Computed values

CuTaF$_{6}$ (P4$_{2}$/mcm, no. 132) / DFT-r2SCAN / electron band mass 2.76 m₀
NaBaCdSb (F-43m, no. 216) / DD-RSH-CAM / calculated minimum vertical band gap 0.740 eV
LaCr$_{2}$Si$_{2}$ (I4/mmm, no. 139), ε_[110] = -0.8%, uniaxial / DFT-r2SCAN / volume 18.6 Å³ per atom
Cs$_{4}$TiO$_{4}$ (C2/m, no. 12) / DFT-r2SCAN / average of the 4 shortest interatomic distances from the Ti site 1.901 angstrom
Fe3Ge (Fm-3m), no spin / AM05 / volume 10.7 Å³ per atom [experiment: Fe3Ge (P63/mmc): volume 12.21 Å³/atom (diffraction)]
Ga5SiTe4 (I4/m) / DFT-PBEsol / electronic DOS in a window of about ±0.2 eV centered on the Fermi energy 0.269 states/eV per atom
Hf$_{11}$Ru (Immm, no. 71) / vdW-DF-C09 / calculated VBM–CBM gap 0.00 eV
SiGe$_{2}$P$_{4}$ (P2$_{1}$/m, no. 11) / DFT (LDA) (remark: doubtful: it includes the strain energy of another functional's geometry) / formation energy 0.25 eV atom⁻¹
ordered Sn$_{0.6}$Si$_{0.4}$ (R-3m, no. 166), (0001) in-plane biaxial strain of +1% / MACE-MPA-0 (machine-learned potential) / strain energy per atom 1.634 meV atom⁻¹ / mean biaxial stress (tension positive) 0.886 GPa
Rh$_{8}$Co (I4/mmm, no. 139), at 2 GPa / PBEsol+DMFT / calculated VBM–CBM gap 0.00 eV
NaTl$_{2}$TaSe$_{4}$ (I-42m, no. 121) / DFT-HSE06 / calculated VBM–CBM gap 2.44 eV
C$_{9}$H$_{7}$N$_{5}$ (P-1, no. 2), at 3 GPa / rVV10 / volume 8.7 Å³ per atom [experiment: C9H7N5 (P-1) at ambient pressure: volume 10.68 Å³/atom (293 K, diffraction)]
Ca$_{4}$N$_{2}$HBr (R-3m, no. 166) / DFT-PBEsol / calculated VBM–CBM gap 2.19 eV
MnN$_{2}$Se$_{2}$ (C2/m, no. 12), UUD spin structure / rMS-RPBEl / calculated VBM–CBM gap 0.00 eV
ilmenite NiTiO$_{3}$ (R-3, no. 148), ε_[0001] = +2%, uniaxial / r2SCANh / net magnetization 0.40 μ_B/atom [experiment: unstrained NiTiO3 (R-3): saturation moment per atom 0.446 μB (in a saturating field, 1.5 K, pulsed-field magnetisation)]
H3PS4 (Cm) / HSE06+D3 (remark: doubtful) / electron band mass 1.73 m₀
Sr$_{2}$MoRhO$_{6}$ (R-3, no. 148) / DFT-r2SCAN / formation energy -2.39 eV atom⁻¹
Ta$_{7}$Rh$_{6}$ (R-3m, no. 166) / DFT-r2SCAN / volume 16.1 Å³ per atom
RuCu$_{3}$Al$_{8}$ (C222, no. 21), (010) biaxial strain, ε$_{∥}$ = +3.6%, ε$_{⊥}$ = 0 / DFT-r2SCAN (remark: doubtful) / strain energy per atom 27.21 meV atom⁻¹
La18Ir3CoNi2 (P-1) / DFT-r2SCAN / d$_{max}$ from Ni to its first coordination shell 2.845 angstrom
Sc6WO12 (R-3), -1.2% biaxial strain in the (0001) plane / PET-OMAD-S+D3(BJ) (machine-learned potential) / volume 10.8 Å³ per atom [experiment: unstrained Sc6WO12 (R-3): volume 11.66 Å³/atom (diffraction)]
TiVCu (Cmmm, no. 65) / optB88-vdW / electronic DOS in a window of about ±0.2 eV centered on the Fermi energy 1.038 states/eV per atom
MnFe$_{2}$Cd (P4/mmm, no. 123) / DFT (LDA) (remark: doubtful; without LO-TO splitting) / highest phonon wavenumber at q = 0 (without LO–TO splitting) 293 cm^-1
CoPb$_{8}$ (P-62m, no. 189) / PET-OMat-S (machine-learned potential) / elastic stiffness constant C$_{44}$ 13.33 GPa / isotropic Poisson ratio (VRH) 0.448
Ti3HfCN3 (P4/mmm), +1.5% uniaxial strain along [110] / DFT-r2SCAN / mean transverse strain ε$_{trans}$ -0.335 %
RhCo$_{3}$O (Pm-3m, no. 221) / DFT-r2SCAN / formation energy -0.15 eV atom⁻¹
SrHOBr (P6$_{3}$mc, no. 186) / MACE-MPA-0 (machine-learned potential) / elastic stiffness constant C$_{44}$ 9.76 GPa / isotropic Poisson ratio (VRH) 0.317 / longitudinal wave velocity of the polycrystalline aggregate 3.837 km/s / v$_{t}$ (polycrystal) 1.986 km/s / Debye temperature from elastic constants 240.7 K
TaSiC$_{2}$ (R3m, no. 160) / r2SCAN+rVV10 / crystallographic density D$_{x}$ 7.622 g/cm³ / average nearest-neighbor distance 1.778 angstrom / lattice parameter a 3.165 angstrom / c-axis length 17.55 angstrom / average of the 3 shortest interatomic distances from the Ta site 2.064 angstrom
B2 RuGa, (001) in-plane biaxial strain of -1.5% / DFT-PBEsol / lowest q = 0 optical phonon frequency ν$_{opt}$ (minus sign if imaginary) 227.9 cm^-1
SrMnSO$_{6}$ (P312, no. 149) / PBEsol+DMFT / largest long-lived d-shell local moment in the paramagnetic state 2.954 μB / instantaneous d-shell moment (maximum over sites) 3.158 μB
Ti$_{2}$MoTe$_{6}$ (P-6m2, no. 187) / rev-vdW-DF2 / calculated VBM–CBM gap 0.00 eV
CdSn$_{2}$Te$_{3}$ (I4/mmm, no. 139) / DFT (LDA) / calculated VBM–CBM gap 0.00 eV